r2SCAN meta-GGA predicts that Na3CdO(PO4) (Pna21) has a mass density of 3.77 g/cm^3 and an energy of cohesion of 4.28 eV per atom.
r2SCAN meta-GGA gives SnHgBaTe4 (No. 82) a magnetic moment per atom of 0.0 Bohr magnetons per atom.
DFT (PBE) gives SnMgNa2 (No. 63) a magnetic moment per atom of 0.0 Bohr magnetons per atom.
DD-RSH-CAM with spin-orbit coupling gives HgAgAsS3 (No. 9) a computed Eg^dir − Eg (DD-RSH-CAM) of 0.19 eV.
HSE06 hybrid DFT predicts that Cu3LuS3 (No. 148) has a formation energy from the elements of -1.0 eV per atom.
HSE06 hybrid DFT gives CuScW2O8 (P-1) a computed Eg (direct) of 2.26 eV.
r2SCAN meta-GGA gives InY (No. 63) a magnetic moment per atom of 0.1 Bohr magnetons per atom.
In the lab, CuAlS2 (I-42d) shows a volume of 18.57 Å³/atom (diffraction). r2SCAN meta-GGA gives CuAlS2 (copper aluminium disulphide) (No. 26) an atomic volume of 18 A^3/atom.